Calculated properties

MnPtO4 (I41md) by AM05 => calculated band gap 0.00 eV
Mg2SSe (R-3m) by PBEsol => mean atomic volume 18.8 A^3/atom
orthorhombic ordered In0.25Al0.75N (Amm2), -2.4% [100] uniaxial strain by B1WC => calculated lowest direct band-gap energy E_dir 3.021 eV
cubic LiCoNiGe (F-43m) by r²SCAN => D(E) averaged from about 0.4 eV below to about 0.4 eV above EF 0.511 states/eV per atom, highest zone-center phonon frequency of the computed cell 486.0 cm^-1, energy relative to the composition-weighted average of LiCo2Ge and LiNi2Ge in their Fm-3m forms -1.250 meV per atom
cubic HfTaNbIr (F-43m) by PBEsol+DMFT => highest long-lived on-site d-electron moment in the paramagnetic (PM) phase 0.207 μB, maximum equal-time d-shell moment 1.716 μB, quasiparticle mass enhancement factor m*/mb 1.086
monoclinic Ag2CdGeTe2Se2 (C2), +0.75% (100) biaxial strain by GW (G₀W₀@r2SCAN) => calculated band gap 0.59 eV
cubic Rb2LiYBr6 (Fm-3m), using the Rb2LiYCl6 cell parameters by HSE06 => calculated lowest direct band-gap energy E_dir 5.177 eV
cubic Na3SeO4H (P-43m) by MACE-MPA-0 (machine-learned potential) => polycrystalline longitudinal elastic wave velocity vl 4.230 km/s, polycrystalline shear wave velocity 1.824 km/s, ΘD (elastic) 249.5 K
Sc2CrN3 (C2/m) by optPBE-vdW => max. atomic spin moment ms 2.583 μB
cubic ordered Hg0.25Zn0.75Te (P-43m) by HSE06 => calculated band gap 1.49 eV
tetragonal WFe3Si2 (P4/mmm), +1.5% strain along [100], no Poisson relaxation by HSE12 => calculated band gap 0.00 eV
cubic SrPdF6 (Fm-3m), +2% (001) biaxial strain by HSEsol => calculated band gap 4.58 eV
NaCl-type SnSe by r²SCAN => polycrystalline longitudinal elastic wave velocity vl 3.995 km/s, polycrystalline shear wave velocity 2.265 km/s, ΘD (elastic) 249.5 K [experiment: SnSe (Pnma): transverse speed of sound 1250 m/s, or 1.25 km/s (ultrasonic pulse echo); SnSe (orthorhombic distorted rock salt, Pnma): Debye temperature 188 K (300 K); SnSe (α, Pnma): longitudinal speed of sound 2717 m/s]
tetragonal ordered AlAs0.8Sb0.2 (I-4) by SCAN => calculated band gap 1.62 eV
orthorhombic BaAuInGa2 (Imm2) by HSE06 (remark: doubtful: it includes the strain energy of another functional's geometry) => ΔEf -0.54 eV/atom
cubic Sc4Sb3Se (Pm-3m) by r²SCAN => D(E) averaged from about 0.2 eV below to about 0.2 eV above EF 0.290 states/eV per atom
tetragonal ScRu2P2 (I4/mmm) by optB88-vdW => mean atomic volume 15.1 A^3/atom
orthorhombic Zr5Te (Cmmm), pressurized to 8 GPa by optB88-vdW => D(E) averaged from about 0.2 eV below to about 0.2 eV above EF 1.170 states/eV per atom
Ti2RuCu (P4/mmm) by LDA (VWN)+SOC => D(E) averaged from about 0.2 eV below to about 0.2 eV above EF 0.959 states/eV per atom, average Fermi velocity 3.002 10⁵ m/s
tetragonal SrScPt2Zn (I-4m2) by PBEsol => D(E) averaged from about 0.2 eV below to about 0.2 eV above EF 0.497 states/eV per atom, shear modulus (VRH average) 29.26 GPa, E_Hill 79.54 GPa, second-order elastic constant C11 111.2 GPa, second-order elastic constant C12 76.67 GPa, second-order elastic constant C13 82.30 GPa
tetragonal RhNi2Co3 (P4/mmm) by PBEsol+SOC => D(E) averaged from about 0.2 eV below to about 0.2 eV above EF 1.371 states/eV per atom, max. atomic spin moment ms 1.727 μB, largest absolute orbital contribution to an atom's magnetic moment 0.096 μB
monoclinic Mg2VO4 (C2/m) by MACE-MPA-0 (machine-learned potential) => mean atomic volume 11.9 A^3/atom
FeB-type HfSi (Pnma) by LDA => mean atomic volume 16.4 A^3/atom [experiment: volume 16.97 Å³/atom (diffraction)]
triclinic Cd2MgZn3Se6 (P1), using the Cd2MgZn3S6 cell parameters by r²SCAN => average distance from each atom to its closest neighbor 2.384 angstrom, average Se-site bond length (4 nearest neighbors) 2.425 angstrom